Calculated properties

Q: What does rev-vdW-DF2 give for monoclinic RbBa2P5O15 (space group Pc)?
A: The a is 8.709 Å, the b-axis length is 7.322 Å, the c lattice constant is 13.891 Å and the β is 128.46 °.

Q: What does revTPSS give for tetragonal Sm2Ti2O5S2 (space group I4/mmm)?
A: The a is 3.833 Å and the c lattice constant is 22.988 Å.
Experiment gives it a = 3.819, c = 22.964 Å (diffraction).

Task: estimate the SCAN result for orthorhombic caesium triborate (space group P212121).
Answer: a 6.235 Å, b-axis length 8.497 Å and c lattice constant 9.139 Å
When it is measured, a = 6.18, b = 8.48, c = 9.17 Å (diffraction, on the paper's own axes).

Task: estimate the DFT-HSE06 result for Heusler Co2MnSn.
Answer: a 6.168 Å
Experimentally, it has a = 6 Å (L2_1 full Heusler).

Q: What does OFR2 give for CaBi2 (space group Cmcm)?
A: The a is 4.740 Å, the b-axis length is 17.110 Å and the c lattice constant is 4.458 Å.
In experiments on it, a = 4.697, b = 17.069, c = 4.613 Å (diffraction, on the paper's own axes).

Task: estimate the revTPSS result for CsDyCdSe3 (space group Cmcm).
Answer: a 4.252 Å, b-axis length 16.191 Å and c lattice constant 11.042 Å
When it is measured, a = 4.242, b = 15.827, c = 11.083 Å (153 K, diffraction, on the paper's own axes).

Task: estimate the r2SCAN+D4 result for NiNb2O6 (space group Pbcn).
Answer: a 14.056 Å, b-axis length 5.687 Å and c lattice constant 5.018 Å
Experiment gives it a = 14.032, b = 5.687, c = 5.033 Å (diffraction, on the paper's own axes).

Q: What does r2SCAN+rVV10 give for β-silver monoiodide?
A: The a is 4.605 Å and the c lattice constant is 7.538 Å.
In the lab, it shows a = 4.58, c = 7.49 Å (wurtzite, 93 K).